Simulation summary

Calculations on TiRu₃O₆ (No. 2) with r2SCAN+U yield a volume of 10.9 Å³/atom.

Calculations on Sc29Ta8Ag38Al5 (I-42m) with DFT-r2SCAN yield a volume of 19.1 Å³/atom.

Calculations on La2ThFe3Co10Ni2 (C2) with DFT-r2SCAN yield a volume of 14.7 Å³/atom.

Calculations on BiPtS₃ (No. 143) with r2SCAN+rVV10 yield a volume of 22.7 Å³/atom.

With DFT-PBEsol, we obtain for strontium acetylide (No. 12) a volume of 16.6 Å³/atom. Experimentally, SrC2 (I4/mmm) has a volume of 19.09 Å³/atom (diffraction).

With DFT-r2SCAN, we obtain for CoPtAl (Cmcm) a volume of 13.5 Å³/atom.

With DFT-r2SCAN, we obtain for Ca₆TiO₈ (No. 225) (no spin) a volume of 13.9 Å³/atom.

Calculations on CuInO(AsO4) (P-1) with r2SCAN+rVV10 yield a volume of 12.3 Å³/atom.

With r2SCAN+rVV10, we obtain for Pd₂O(SO₄) (No. 16) a volume of 12.2 Å³/atom.

With r2SCAN+rVV10, we obtain for CoGa2Se3 (P3m1) a volume of 23.1 Å³/atom.

Calculations on SrMn₂As₂ (No. 139) with DFT-r2SCAN yield a volume of 21.8 Å³/atom.

Calculations on SnGe₅Si (No. 5) with DFT-r2SCAN yield a volume of 23.9 Å³/atom.